Ga2Gd (P6/mmm), +3% uniaxial strain along [1-100] by PET-OMat-S (machine-learned potential) → volume 22 Å³ per atom [lab value: unstrained Ga2Gd (P6/mmm): volume 21.30 Å³/atom (diffraction)]
B4N3P (Amm2) by DFT-r2SCAN → volume 7 Å³ per atom